Computed values

[DFT (PBEsol)] Hf2NbPd15Si3 (space group Cmmm): mean atomic volume = 15.2 Å³/atom
[optB88-vdW] ScCu4Al (space group F-43m), neutral N_i center, 24-atom supercell: DOS within ~0.4 eV of EF = 0.326 states/eV per atom
[vdW-DF] AsP (space group C2/m), 2D slab, 3-layer slab: electron affinity (EA) = 4.19 eV
[DFT-LDA] Ru3GeSi2 (space group P4/mmm): DOS within ~0.2 eV of EF = 0.154 states/eV per atom
[TM] H4CoO2Br2 (space group C2/m), S_Br center, 1 in every 6 substituted: net magnetic moment of the simulation cell (spin only) = 8 μB, maximum spin magnetic moment on a single atom = 2.562 μB
[DFT-LDA] cadmium iodide (CdI2), Te_I center in a sheet, 1 in every 24 substituted: work function = 6.07 eV
[HSEsol] stannite Cu2ZnGeS4 (space group I-42m), W substituting for Ge, 1 in 4: computed largest gap near EF = 0.872 eV, computed E_LUMO − E_HOMO = 0.872 eV, net magnetic moment of the simulation cell (spin only) = 2 μB [measured: undoped Cu2ZnGeS4 (stannite, I-42m): band gap = 2.25 eV (300 K, direct)]
[PET-MAD-S 1.6 (machine-learned potential)] Mg3TiRh4(11-20) (space group R-3m), d_slab = 10.9 Å: E_surf = 1.97 J m⁻²
[r2SCAN meta-GGA] Ruddlesden-Popper strontium orthotitanate, Cd_Ti center, 1 in every 5 substituted: unit-cell parameter a = 3.933 Å, c lattice constant = 12.62 Å, mean dopant-site bond length (CN = 6) = 2.107 Å, ΔV/V (per-atom volumes) = 2.584 %
[HSE06 hybrid DFT] VPd6Cu5(010) (space group Cmmm), d_slab = 11.7 Å: computed band gap = 0.00 eV
[r2SCAN meta-GGA] CdSiP2 (space group I-42d), Br substituting for P, 1 in 16: computed largest gap near EF = 1.008 eV, computed E_LUMO − E_HOMO = 0.504 eV [measured: CdSiP2 (chalcopyrite, I-42d): band gap = 2.21 eV (300 K, pseudodirect, undoped)]
[r2SCAN meta-GGA] TiMoPd (space group P4/nmm): DOS within ~0.4 eV of EF = 0.639 states/eV per atom
[DFT (PBEsol)] MoPtNi2 (space group I4/mmm), (100) surface, 9.3 Å film: DOS within ~0.2 eV of EF = 0.971 states/eV per atom
[rVV10] Zn2HgS3 (space group P1): average electron effective mass = 0.23 m_e
[DFT (PBEsol)] MgAg2SiS4 (space group I-42m), Ga_Si center, 1 in every 4 substituted: computed largest gap near EF = 1.411 eV, computed E_LUMO − E_HOMO = 0.000 eV
[r²SCAN+SOC] WTiSn2S8 (space group C2/m), neutral V_S center (next to 2 Sn and 1 Ti), 24-atom supercell: DOS within ~0.4 eV of EF = 0.321 states/eV per atom
[r2SCAN meta-GGA] CaPt3Si (space group I4mm): unit-cell parameter a = 4.051 Å, c lattice constant = 10.84 Å
[DFT-LDA] Ga3NPSb(010) (space group Cm), d_slab = 7.5 Å: VBM depth below vacuum = 5.21 eV
[DFT (PBEsol)] orthorhombic copper cadmium germanium selenide(110), d_slab = 10.4 Å: VBM depth below vacuum = 4.92 eV
[DFT (PBEsol)] Nb2VWC3 (space group R3m), neutral W_V center, 28-atom supercell, referenced to the pure elements: defect formation enthalpy ΔHf = 0.52 eV
[DFT (PBEsol)] holmium chromate (HoCrO4) (space group I41/amd) (remark: doubtful): mean atomic volume = 13.0 Å³/atom [measured: volume = 13.21 Å³/atom (diffraction)]
[DFT (PBEsol)] Ti6NbBi (space group Amm2), neutral V_Ti center (site 3 of 4), 32-atom supercell, referenced to the pure elements: defect formation enthalpy ΔHf = 1.69 eV
[DFT (PBEsol)] In2Al2N3P(11-20) (space group P3m1), d_slab = 5.1 Å: electron affinity (EA) = 4.39 eV
[DFT-LDA] SnAu2F8 (space group P-1), 2D slab, layer count 1: VBM depth below vacuum = 8.80 eV
[HSEsol] LaTaGe(100) (space group P4/nmm), d_slab = 4.0 Å (remark: doubtful: it includes the strain energy of another functional's geometry): E_surf = 1.70 J m⁻²
[DFT-LDA] BaPd2Ge (space group P63/mmc), neutral Pd_Ge center, 32-atom supercell, referenced to the pure elements (remark: doubtful: it includes the strain energy of another functional's geometry): defect formation enthalpy ΔHf = 0.96 eV
[r2SCAN meta-GGA] LaCo4B (space group P6/mmm), Sr substituting for La (20-fold site), 1 in 6: unit-cell parameter a = 5.165 Å, c lattice constant = 6.738 Å, mean dopant-site bond length (CN = 20) = 3.177 Å, ΔV/V (per-atom volumes) = 0.579 %
[r2SCAN meta-GGA] Sc3Pt2(10-10) (space group P-3m1), d_slab = 15.7 Å: E_surf = 1.82 J m⁻²
[DFT (PBEsol)] La2Zn2In (space group P4/mbm): mean atomic volume = 24.4 Å³/atom
[SCAN+rVV10] BaCa2As2O8 (space group R-3), neutral V_Ca center, 26-atom supercell: net magnetic moment of the simulation cell (spin only) = 2 μB, maximum spin magnetic moment on a single atom = 0.307 μB
[DFT-LDA] Rh2Pd3, film with its surfaces parallel to the (0001) planes, film thickness ~11 Å, {111}-oriented with respect to the parent cubic axes, Co in place of the outermost Rh: computed band gap = 0.00 eV
[PET-OMat-S+D3(BJ) (machine-learned potential)] BaCaTe4 (space group P4/nbm), Sc_Ca center, 1 in every 8 substituted: substitutional energy = 0.57 eV